| Compound | Space group | measured | Functional | Remark | ΔH_f [eV/atom] |
|---|---|---|---|---|---|
| TiZrSSe3 | P3m1 | - | r2SCAN meta-GGA | doubtful: it includes the strain energy of another functional's geometry | -1.48 |
| Al2PtRh | Pmmm | - | r2SCAN meta-GGA | - | -1.08 |
| karrooite (Ti2MgO5) | Cmcm | formation enthalpy = -2509 kJ/mol (298 K, NIST-JANAF thermochemical tables) | optB88-vdW | doubtful: it includes the strain energy of another functional's geometry | -3.32 |
| wurtzite-kesterite ZnCu2SiS4 | - | - | r2SCAN meta-GGA | - | -0.70 |